| formula | symmetry | theory | remark | result | measured |
|---|---|---|---|---|---|
| Si3(BO3)4 | #220 | r2SCAN+rVV10 | - | volume 13.4 Å^3/atom | - |
| RhBeB | #31 | r2SCAN | - | magnetic moment per atom 0.00 Bohr magnetons per atom | - |
| RbNaMg2H6 | Fm-3m | r2SCAN | - | density 2.16 g/cm^3; decomposition energy (negative if stable) 25 meV atom⁻¹; E_coh 2.22 eV per atom | - |
| Li11Ta3O9F4 | #8 | r2SCAN+rVV10 | - | computed Kane energy parameter of the lowest vertical band-to-band transition 0.03 eV | - |
| ThOsBN | P4/nmm | r2SCAN | - | density 13.33 g/cm^3; decomposition energy (negative if stable) 47 meV atom⁻¹; E_coh 7.26 eV per atom; electronic density of states at the Fermi level N(E_F) 0.26 per eV per atom | - |
| Zr2Pb2AsS2 | R-3m | r2SCAN+rVV10 | - | volume 24.6 Å^3/atom | - |
| Na2PdP2O7 | #44 | r2SCAN+rVV10 | - | volume 12.3 Å^3/atom | Na2PdP2O7 (C2/c): volume 12.96 Å³/atom (diffraction) |
| Hf2SnGeTe6 | Cm | r2SCAN+rVV10 | - | exfoliation energy per unit area 20.9 meV Å⁻² | - |
| TaIr2Zn | #139 | PBEsol | - | volume 14.6 Å^3/atom | - |
| ZrPtGe | Pnma | r2SCAN | - | −ε′/ε″ (633 nm) 0.00; reflectance at 633 nm 54 %; visible light transmission (VLT) at 10 nm film thickness 22 %; reflectance contrast between polarisations at 633 nm 3 points; ⟨ε_2^inter⟩ (λ = 800–2500 nm) 26.5; average C_abs/V of a small sphere in water (λ = 700–1350 nm) 3.1 μm² per μm³ | - |
| ScAuAl | #190 | r2SCAN | - | density 8.09 g/cm^3; decomposition energy (negative if stable) -94 meV atom⁻¹; E_coh 4.51 eV per atom; electronic density of states at the Fermi level N(E_F) 0.40 per eV per atom | - |
| zircon ScVO4 | - | derived from perturbation theory for the dielectric response (r2SCAN) | - | maximum refractive index n over all polarization directions 2.28; maximum principal-axis Born charge Z* for Sc 4.67 e | - |
| Dion–Jacobson perovskite RbSr2Nb3O10 | - | a calculation of effective masses (r2SCAN on HSE06's structure, without spin-orbit coupling) | or more | electron effective mass in the heaviest direction 50 m0; effective hole mass m_h* along the direction of largest mass 50 m0 | - |
| Zn2PoO3Cl2 | #11 | r2SCAN+rVV10 | - | magnetic moment per atom 0.00 Bohr magnetons per atom | - |
| YScTe2 | R-3m | r2SCAN | - | formation enthalpy -1.39 eV per atom | - |
| Cs2LiBiF6 | #225 | HSE06, of the electrons alone, at long wavelengths | - | birefringence δ 0.000; refraction index 1.560 | - |